Simulation summary

Crystal  Space group  System  expt.  Theory  Remark  Result
(001)-oriented ZrSi2-type hafnium disilicide surface  -  thickness t = 7.3 Å  -  r2SCAN  doubtful: it includes the strain energy of another functional's geometry  surface energy γ 1.58 J/m2
(0001)-oriented trigonal WMo2 surface  No. 164  thickness t = 10.9 Å  -  EAM (force field)  -  surface energy γ 2.89 J/m2
monoclinic Y3GaAlN5  No. 8  V_Y^{×} defect (site 1 of 3), supercell size: 30 atoms, reference: pure elements  -  vdW-DF-cx  doubtful: it includes the strain energy of another functional's geometry  formation energy 8.18 eV
LiIn  Pm-3m  -  -  PBEsol  -  density of states within about 0.4 eV of the Fermi energy 0.306 states/eV per atom
rhombohedral InGaS2  No. 160  atomically thin sheet, 2-layer  -  LDA  doubtful  valence band maximum below the vacuum level 5.66 eV
MoO3-II  P21/m  Ta substituting for Mo, 1 in 8  -  rev-vdW-DF2  -  cell spin magnetic moment 1 μ_B; largest on-site spin moment 0.497 μ_B
4H-copper  No. 194  B_i^{×} defect, 36 atoms per supercell  -  LDA  -  density of states within about 0.4 eV of the Fermi energy 0.302 states/eV per atom
monoclinic sodium cuprate(III) (NaCuO2)  No. 12  (100) face, thickness t = 11.5 Å  -  PBE+U  doubtful: it includes the strain energy of another functional's geometry  surface energy γ 0.33 J/m2
CrReO4  P-43m  -  CrReO4 (C2/m): volume 10.23 Å³/atom (diffraction)  AM05  -  V/N 13.7 Å³ per atom
triclinic Na8TiSiO8  No. 1  -  -  PBEsol  -  V/N 13.5 Å³ per atom
(010)-oriented MnP-type platinum monosilicide surface  -  thickness t = 5.5 Å  PtSi (Pnma): work function 4.97 eV  PBE  -  WF 4.79 eV
(001)-oriented cubic strontium disilicide surface  -  thickness t = 6.5 Å  -  revTPSS  doubtful: it includes the strain energy of another functional's geometry  surface energy γ 0.89 J/m2
CsCl-type MnHg  -  Mn_Hg^{×} defect, 32-atom cell, Hg-rich growth conditions  -  revTPSS  doubtful: it includes the strain energy of another functional's geometry  formation energy 0.60 eV
(11-20)-oriented wurtzite gallium(III) phosphide surface  No. 186  thickness t = 9.6 Å  GaP (F-43m): electron affinity 3.61 eV  LDA  -  electron affinity (EA) 4.16 eV
hexagonal BaInBO3F2  No. 190  Be_B defect, substitution level 1/6  -  r2SCAN  -  cell spin magnetic moment 1 μ_B; largest on-site spin moment 0.112 μ_B
Sn2S2SeTe  P3m1  neutral Te vacancy, 24-atom cell, from the pure elements  -  PET-OMAD-S (machine-learned potential)  doubtful: it includes the strain energy of another functional's geometry  formation energy 0.42 eV